Computed values

LuNi2Ge2 in I4/mmm, tetragonal by PBE => electronic density of states near the Fermi level (within about 0.2 eV) 0.648 states/eV per atom
Cd2SSe in P4/nmm by rVV10 => average volume per atom 22.6 Å³ per atom
orthorhombic ditungsten carbide, -1.6% uniaxial strain along [001] by PET-OMat-S (machine-learned potential) => average volume per atom 12.6 Å³ per atom
Hf5Zr2N7 in C2/m, monoclinic, at 6 GPa by PBE => cell length a 13.94 Å, unit-cell parameter b 3.189 Å, unit-cell edge length c 7.845 Å, ρ_calc 12.05 g/cm³, mean NN distance 2.241 Å, shortest center-to-vertex distance in the Hf coordination polyhedron 2.219 Å
LiVS3 in R3c by PBE => electron effective mass 1.34 mₑ
K2PtSeS in Pmmm, orthorhombic by PBE => calculated direct gap E_g,dir 1.438 eV
RbSe4I in F-43m by MACE-MPA-0 (machine-learned potential) => ΔE_f 0.00 eV atom⁻¹
InGa3Se2S2 in P3m1, trigonal, +3% uniaxial strain along [1-100], other dimensions held by MACE-MPA-0+D3(BJ) (machine-learned potential) => E_strain 5.578 meV/atom, stress along the uniaxial loading direction (positive for tension) 2.361 GPa
TaSi4C5 in P3m1, trigonal by LDA => electronic density of states near the Fermi level (within about 0.2 eV) 0.232 states/eV per atom
V3Ni2Ge in Fd-3m, cubic by PBE => average volume per atom 13.0 Å³ per atom
BP, sheet by r2SCAN => ionization energy 5.25 eV
ordered Cd0.8Hg0.2S in I-4m2, tetragonal, +4.5% shear strain between [100] and [001] by PET-OMat-S (machine-learned potential) => E_strain 4.286 meV/atom, shear stress τ 1.152 GPa
K6ZnS4 in P6_3mc, hexagonal by PBEsol => electron effective mass 0.35 mₑ
PbMgSeTe in P3m1, trigonal by PBEsol => electron effective mass 0.40 mₑ
PtIr3Ge2Si2 in Amm2, orthorhombic by MACE-MPA-0 (machine-learned potential) => lowest ω_opt(Γ) (< 0 if imaginary) 57.18 cm⁻¹
GeSi5C5Sn in R3, rhombohedral, -1% biaxial strain in the (0001) plane by PBEsol (remark: doubtful) => electron effective mass 0.33 mₑ
Sc2Se2Te, sheet, on the lattice of Ga2Se2Te by LDA => ionization energy 5.26 eV
AlB2N3 in Cm, monoclinic by rev-vdW-DF2 => average volume per atom 8.7 Å³ per atom
VZr2TaSi4 in Pmmm, orthorhombic by PBEsol => average volume per atom 15.7 Å³ per atom
HgGeSb2 in R3m, rhombohedral, -0.8% uniaxial strain along [0001] by PBEsol => average volume per atom 31.5 Å³ per atom
rock-salt zirconium nitride in Fm-3m, cubic by rSCAN => K_0 266 GPa [expt.: bulk modulus = 248 GPa]
W2SSeTe2 in P3m1, trigonal, -1.5% biaxial strain in the (0001) plane by rev-vdW-DF2 => average volume per atom 21.7 Å³ per atom
SrCaTi2O6 in P4mm, tetragonal by PBEsol (remark: doubtful) => electron effective mass 0.58 mₑ
WNb in Cmmm, on the lattice of WMo by MACE-MPA-0 (machine-learned potential) => K_0 458 GPa